Computed values

InGaAsSb (space group P4mm, no. 99), ε_biax = +1.5% in the (001) plane | r2SCAN+SOC | theoretical band gap: 0.00 eV
ZnAlAsSe (space group R3m, no. 160) | GW (G₀W₀@r2SCAN) | theoretical band gap: 2.69 eV
CaCu3Si (space group I4mm, no. 107), fixed CaPt3Si cell | hybrid DFT (HSE06) | theoretical band gap: 0.00 eV
SrAg2Au (space group R3m) | hybrid DFT (HSE06) | theoretical band gap: 0.00 eV
ZrGeO4 (space group Cmmm, no. 65) | DFT (LDA) | theoretical band gap: 1.42 eV
K2MoF5 (space group P4/mmm) | evGW0@r2SCAN (remark: not the ground state) | theoretical band gap: 5.35 eV
SiGe2 (space group Imm2, no. 44) | hybrid DFT (HSE06) | theoretical band gap: 1.05 eV
Au4Zr2Se3S3 (space group Cm, no. 8) | PBEsol0+SOC | theoretical band gap: 1.80 eV
Mg4STe3 (space group Cm, no. 8) | hybrid DFT (HSE06) | theoretical band gap: 2.79 eV
GeSi2C2Sn (space group P3m1), +3.6% shear strain between [1-100] and [11-20] | hybrid DFT (HSE06) | theoretical band gap: 0.00 eV
ScPb2NbO6 (space group Amm2) | CAM-B3LYP | theoretical band gap: 6.74 eV [measured: ScPb2NbO6 (alloy, Pm-3m): band gap 3.2 eV (optical absorption edge)]
alpha-ZnP2 (space group P43212), +1% biaxial strain in the (001) plane | hybrid DFT (HSE06) | theoretical band gap: 2.17 eV [measured: unstrained ZnP2 (P41212): band gap 2.21 eV (optical spectra)]